monoclinic ordered Sr0.5Ca1.5AuZn3 in No. 6 by r²SCAN => volume 22 Å³/atom
orthorhombic Fe2Co(0 0 1) slab in No. 69, 11.9 Å thick by LDA => work function 4.6 eV
monoclinic LaNbO4 by HLE17 => calculated band gap 3.1 eV [measured: optical gap 4.35 eV (from a fit that allows for excitons, at an unstated temperature, by diffuse reflectance, on a powder)]
MgPtIn4 in I4/mcm, Co substituting for Pt, 1 in 4 by r2SCAN+rVV10 (remark: doubtful) => substitution energy 2.3 eV
hexagonal Mn3Co(0001) slab in No. 194, 7.8 Å thick by HSE06 => density of states within about 0.2 eV of the Fermi level 0.700 states/eV per atom
tetragonal Ti3Ag(1 0 0) slab in No. 129, 4.3 Å thick by PBEsol (remark: doubtful: the cell's symmetry or starting geometry may have kept it from a lower structure) => work function 3.7 eV
monoclinic ScIrGa2(0 0 1) slab in No. 11, 4.8 Å thick by WC => work function 4.0 eV
Cs2SbSnH in P-1, Ti substituting for Sb, 1 in 6 by HSE06 => calculated widest gap near the Fermi level 0.706 eV, calculated gap between filled and empty levels 0.706 eV, net spin moment of the cell 3 μB, largest spin moment on one atom 1.877 μB
tetragonal ZrAuGa2 in No. 123, Al-for-Ga substitution (Al_Ga), 1 in every 16 substituted by r2SCAN+SOC (remark: doubtful: it includes the strain energy of another functional's geometry) => substitution energy -0.1 eV
MoSn2 in I4/mcm, neutral Mo vacancy, 24-atom cell, Mo-rich by HSE06 (remark: doubtful: it includes the strain energy of another functional's geometry) => formation energy 1.3 eV
orthorhombic MgLa3Pt2AuIn2 in No. 38 by rMS-RPBEl => density of states within about 0.4 eV of the Fermi level 0.629 states/eV per atom
LaNi2Al5 in Immm, Zn substituting for Ni, 1 in 8 by HSE06 => density of states within about 0.4 eV of the Fermi level 0.267 states/eV per atom
Zn2TiO4 in P4322, Fe substituting for Zn (4-fold site), 1 in 8 by HSE06 => calculated widest gap near the Fermi level 2.146 eV, calculated gap between filled and empty levels 2.146 eV, net spin moment of the cell 4 μB, largest spin moment on one atom 3.488 μB [measured: undoped Zn2TiO4 (cubic inverse spinel, Fd-3m): optical gap 3.44 eV (direct Tauc plot, phase assigned within multiphase powder, diffuse reflectance Tauc plot)]
monoclinic Sc6SiSe3S2 in No. 12 by r²SCAN => volume 20 Å³/atom
tetragonal Pt2NiCu3 in No. 141 by EAM (force field) => volume 12 Å³/atom
tetragonal Ba2Y2Ge2O in No. 139 by r²SCAN => lattice constant a 4.702 Å, lattice constant c 17.48 Å
tetragonal Tl2PtCl4Br2 in No. 139 by HISS => calculated band gap 3.0 eV
La6In2O in Fm-3m, neutral La-on-In antisite, 36-atom cell by PBEsol => density of states within about 0.4 eV of the Fermi level 1.232 states/eV per atom
rhombohedral Ti3Ni4 in No. 148, Cr-for-Ti substitution (Cr_Ti), 1 in every 12 substituted by r²SCAN => lattice constant a 11.14 Å, lattice constant c 5.005 Å, mean distance from the doped site to its 10 nearest neighbours 2.619 Å, change in volume per atom -0.586 %
Ca3MgF8 in Pm-3m by r²SCAN => volume 13 Å³/atom
tetragonal LiLa2CuO2S2 in No. 115, Cd-for-Cu substitution (Cd_Cu), 1 in every 4 substituted by PBEsol => substitution energy 1.6 eV
FeNi4Al in C2/m, (100) surface, 7.6 Å film by r²SCAN (remark: doubtful) => work function 4.4 eV
tetragonal BaCa4Zn(1 1 0) slab in No. 123, 10.8 Å thick by PBEsol => work function 2.7 eV
Ca4S3 in R-3m by PBEsol => elastic constant C33 87.25 GPa, elastic constant C44 22.15 GPa, Poisson's ratio (Hill average) 0.257, longitudinal speed of sound in a polycrystal 5.821 km/s, transverse speed of sound in a polycrystal 3.328 km/s, elastic Debye temperature 375.8 K
monoclinic TiTa3NbC5 in No. 8 by MS0 => density of states within about 0.4 eV of the Fermi level 0.284 states/eV per atom
tetragonal CoNi5(1 0 1) slab in No. 123, 7.1 Å thick by PBEsol => calculated band gap 0.0 eV
orthorhombic HfNbPt14 in No. 65 by vdW-DF2 => density of states within about 0.4 eV of the Fermi level 0.869 states/eV per atom
orthorhombic Cu2SnSSe2 in No. 36 by PET-OMat-S (machine-learned potential) => volume 23 Å³/atom
tetragonal AgAu2InSb2 in No. 115, neutral missing Sb atom (v_Sb) (site 2 of 2), 24-atom host supercell by PBEsol => density of states within about 0.4 eV of the Fermi level 0.367 states/eV per atom
orthorhombic ordered In0.25Al0.75As0.25P0.75 in No. 25 by PET-OMat-S (machine-learned potential) => shear modulus (Hill average) 40.41 GPa, Young's modulus (Hill average) 102.2 GPa, energy of mixing from InAl3As4 and InAl3P4 in the Pmm2 structure 4.069 meV/atom, Poisson's ratio (Hill average) 0.265, Vickers hardness (empirical estimate) 6.102 GPa, longitudinal speed of sound in a polycrystal 6.172 km/s
orthorhombic MgVO3 in No. 63, W-for-vanadium substitution (W_V), 1 in every 8 substituted by r2SCAN+rVV10 (remark: doubtful: the result may have an error that comes from the set-up or the analysis) => calculated widest gap near the Fermi level 1.063 eV
NiAs-type AlP(10-10) slab in No. 194, 12.4 Å thick by HSE12 => density of states within about 0.2 eV of the Fermi level 0.061 states/eV per atom